Simulation summary

r2SCAN+U+rVV10 predicts that CuO (C2/c) has a bulk elastic modulus of 140 GPa. DFT-r2SCAN predicts that Ti6Mn6Fe3Ga2Si (C2/m, No. 12) has a bulk elastic modulus of 102 GPa. DFT-r2SCAN gives the magnesium niobium oxide MgNb3O6 (P6322, No. 182) a bulk elastic modulus of 146 GPa. r2SCAN+U+rVV10 predicts that Fe2O2(OH) (P1) has a bulk elastic modulus of 99 GPa. DFT-r2SCAN gives 1T-Sc2CCl2 a bulk elastic modulus of 35 GPa. DFT-r2SCAN gives Mg3MoN4 (P1) a bulk elastic modulus of 157 GPa. DFT-r2SCAN gives the lithium mercury nickel oxide Li4HgNiO3 (P4/mmm, No. 123) a bulk elastic modulus of 91 GPa. r2SCAN+rVV10 gives Mn3Te2Cl4 (Pnnm, No. 58) a bulk elastic modulus of 44 GPa. DFT-r2SCAN gives the titanium manganese nitride Ti4Mn4N (R-3m, No. 166) a bulk elastic modulus of 99 GPa. r2SCAN+U gives the iron chromium oxide FeCrO3 (C2/m, No. 12) a bulk elastic modulus of 166 GPa. r2SCAN+rVV10 predicts that CdZnSnSb2Se (P3m1, No. 156) has a bulk elastic modulus of 49 GPa. r2SCAN+rVV10 predicts that the lead tin telluride PbSn3Te4 (Pm-3m, No. 221) has a bulk elastic modulus of 46 GPa. DFT-r2SCAN predicts that Sc3MgH6 (R-3m) has a bulk elastic modulus of 80 GPa. r2SCAN+U gives alpha-PbO2-type manganese(II) fluoride a bulk elastic modulus of 81 GPa. Experimentally, MnF2 (rutile, P42/mnm) has a bulk modulus of 85 GPa (298 K, pressure derivative fixed at 4.2, high-pressure X-ray diffraction). DFT-r2SCAN gives the rhenium technetium germanide Re5Tc4Ge (Amm2, No. 38) a bulk elastic modulus of 335 GPa. DFT-r2SCAN gives the V-In-Sn compound V9InSn2 (Cmcm, No. 63) a bulk elastic modulus of 119 GPa. r2SCAN+rVV10 gives BPO4 (boron phosphate) (P42/m, No. 84) a bulk elastic modulus of 45 GPa. Measurements on BPO4 (I-4) find a bulk modulus of 56 GPa (powder, high-pressure X-ray diffraction). DFT-r2SCAN predicts that the iron aluminum germanide Fe2Al2Ge (I4/mmm, No. 139) has a bulk elastic modulus of 119 GPa. DFT-r2SCAN gives the hafnium titanium nitride Hf5TiN5 (C2/m, No. 12) a bulk elastic modulus of 247 GPa. DFT-r2SCAN gives BaSiF6 (R-3m) a bulk elastic modulus of 62 GPa. DFT-r2SCAN gives the Th-Sc-Ni compound ThScNi (Ima2, No. 46) a bulk elastic modulus of 71 GPa. DFT-r2SCAN predicts that Ge2ON2 (Pnnm, No. 58) has a bulk elastic modulus of 47 GPa. r2SCAN+rVV10 predicts that YMgAsSe (Pmmn, No. 59) has a bulk elastic modulus of 73 GPa. DFT-r2SCAN gives the sodium molybdenum oxide NaMoO2 (R-3m, No. 166) a bulk elastic modulus of 134 GPa. DFT-r2SCAN gives the molybdenum technetium carbide Mo3TcC2 (P21, No. 4) a bulk elastic modulus of 312 GPa. DFT-r2SCAN gives the samarium ruthenium silicide SmRu2Si2 (I4/mmm, No. 139) (non-spin-polarized) a bulk elastic modulus of 151 GPa. DFT-r2SCAN gives Cr3BC (Pnma, No. 62) (non-spin-polarized) a bulk elastic modulus of 303 GPa. r2SCAN+rVV10 predicts that the Mg-Cd-Bi compound Mg2CdBi2 (P-3m1, No. 164) has a bulk elastic modulus of 43 GPa. r2SCAN+U predicts that the copper beryllium oxide CuBeO2 (P-4m2, No. 115) has a bulk elastic modulus of 194 GPa. DFT-r2SCAN gives SnSbTe (P-3m1) a bulk elastic modulus of 22 GPa. DFT-r2SCAN gives CuGe12Si16P3 (P1, No. 1) a bulk elastic modulus of 86 GPa. DFT-r2SCAN gives CsMg(BF4)3 (R-3, No. 148) a bulk elastic modulus of 11 GPa.